First-principles data

orthorhombic silver bismuth tin sulfide (AgBiSnS4) in Imma
functional: r²SCAN+rVV10
atomic volume: 24 Å3/atom

orthorhombic NbO(PO4) in Pna2_1
functional: r2SCAN meta-GGA
atomic volume: 15 Å3/atom
lab value: volume = 14.13 Å³/atom (diffraction)

orthorhombic barium yttrium zinc oxide (BaY2ZnO5) in Pnma
functional: r2SCAN meta-GGA
atomic volume: 14 Å3/atom
lab value: volume = 13.81 Å³/atom (diffraction)

rhombohedral Sr6ScGa(BO3)6 in R-3
functional: r2SCAN meta-GGA
atomic volume: 12 Å3/atom

hexagonal strontium rhodium arsenide (SrRh6As4) in P-6m2
functional: r2SCAN meta-GGA
atomic volume: 16 Å3/atom
lab value: volume = 15.66 Å³/atom (diffraction)

colquiriite-type LiCaCrF6
functional: r²SCAN+U
atomic volume: 12 Å3/atom

δ′-SrSiO3 in P21/c
functional: r2SCAN meta-GGA
atomic volume: 14 Å3/atom
lab value: SrSiO3 (C2/c): volume = 14.87 Å³/atom (293 K, diffraction)

triclinic Na3MgHP2O8 in P-1
functional: r2SCAN meta-GGA
atomic volume: 11 Å3/atom
lab value: volume = 10.91 Å³/atom (293 K, diffraction)